Computed values

tetragonal BaWO$_{4}$
functional: r2SCANh
calculated minimum direct band gap: 6.136 eV

Pb4Zn4Se7Te in P3m1, on the lattice of Cd4Zn4Se7Te
functional: r²SCAN
calculated minimum direct band gap: 0.684 eV

SrO$_{2}$ in C2/c, +1.5% shear strain between [010] and [001]
functional: MS-B86bl
calculated minimum direct band gap: 3.992 eV

C$_{3}$IN in P2$_{1}$/m, on the lattice of C3BrN
functional: vdW-DF-C09
calculated minimum direct band gap: 2.211 eV

La$_{2}$GeBr$_{2}$ in P-3m1
functional: HSE12s
calculated minimum direct band gap: 0.708 eV

Li2CdGeS3Te in Cm
functional: HSE06
calculated minimum direct band gap: 2.489 eV

hexagonal BaF$_{2}$, at 16 GPa
functional: TPSSh
calculated minimum direct band gap: 7.207 eV
median optical excitation energy: 14.89 eV
experiment: BaF2 (Fm-3m) at ambient pressure: smallest direct gap = 11.0 eV (far-UV reflectance)

alpha-PbO2-type SnO$_{2}$, +2.4% uniaxial strain along [001], other dimensions held
functional: PBEsol
calculated minimum direct band gap: 0.960 eV
experiment: SnO2 (Pbcn): band gap = 3.74 eV (film, optical transmission)

Pb$_{2}$TiSnO$_{6}$ in P4/mmm
functional: TASK
calculated minimum direct band gap: 2.625 eV

PbBi$_{2}$O$_{6}$ in P-31m
functional: PBEsol
calculated minimum direct band gap: 0.926 eV

Cd3SSe2 in P3m1
functional: HSE06
calculated minimum direct band gap: 1.537 eV
hole effective mass (harmonic mean over directions): 0.349 m_e

C$_{11}$H$_{17}$NO$_{3}$ in P1, at 2 GPa
functional: DD-RSH-CAM
calculated minimum direct band gap: 7.619 eV

ordered CdMo$_{0.5}$W$_{0.5}$O$_{4}$ in I-4
functional: B1WC
calculated minimum direct band gap: 4.111 eV

ordered Fr$_{4}$Hf$_{0.5}$Zr$_{0.5}$Te$_{4}$ in Amm2
functional: HSE06
calculated minimum direct band gap: 2.929 eV

NaAgC$_{2}$N$_{2}$ in R-3m
functional: RS-DDH
calculated minimum direct band gap: 5.128 eV
median optical excitation energy: 10.39 eV

PbLaAgSe₃ in P2₁/m
functional: HSE06
calculated minimum direct band gap: 2.007 eV
median optical excitation energy: 4.535 eV

C$_{32}$H$_{30}$O$_{8}$S$_{2}$ in P-1, at 1 GPa
functional: HSE06+D3(BJ)
calculated minimum direct band gap: 1.200 eV
hole effective mass (harmonic mean over directions): 5.759 m_e

KLaTi2O6 in P4/mmm
functional: revTPSS
calculated minimum direct band gap: 2.129 eV

C$_{34}$H$_{42}$N$_{6}$NiS$_{4}$ in P-1
functional: DD-r2SCANH
calculated minimum direct band gap: 2.364 eV

Cs$_{3}$YF$_{6}$ in Fm-3m
functional: r²SCAN
calculated minimum direct band gap: 6.743 eV

BaGe$_{4}$O$_{9}$ in P321, +1.6% biaxial strain in the (11-20) plane, other dimensions held
functional: HSE06
calculated minimum direct band gap: 5.023 eV

NaLiZnO$_{2}$ in P3m1, -3.6% uniaxial strain along [0001]
functional: LDA
calculated minimum direct band gap: 1.901 eV

ZnCdSe4 in P21/c
functional: HSE06
calculated minimum direct band gap: 1.846 eV

Sc$_{3}$YGaN$_{5}$ in Imm2
functional: MN15
calculated minimum direct band gap: 3.409 eV

MgTa$_{2}$S$_{4}$ in Pnnm
functional: SCAN
calculated minimum direct band gap: 1.074 eV

LuNbO$_{4}$ in P2/c, on the lattice of BiNbO4
functional: B3LYP
calculated minimum direct band gap: 5.478 eV

C$_{4}$H$_{10}$Cl$_{2}$N$_{6}$O$_{4}$Zn in P2$_{1}$/c
functional: HSE06
calculated minimum direct band gap: 6.327 eV

ordered GaO$_{3}$Br$_{0.5}$Cl$_{0.5}$ in R3m
functional: rSCAN
calculated minimum direct band gap: 3.588 eV

C$_{10}$H$_{20}$MgO$_{12}$ in P-1, at 0.5 GPa
functional: optB88-vdW
calculated minimum direct band gap: 3.165 eV

C22H8S6 in P-1, at 1 GPa
functional: HSE06+D3
remark: doubtful: the cell isn't fully relaxed
calculated minimum direct band gap: 1.555 eV

KBiHfTiO$_{6}$ in F-43m
functional: LDA
calculated minimum direct band gap: 1.336 eV

Tl$_{2}$CuAuI$_{6}$ in I4/mmm, on the lattice of Cs2CuAuI6
functional: HSE06
calculated minimum direct band gap: 1.531 eV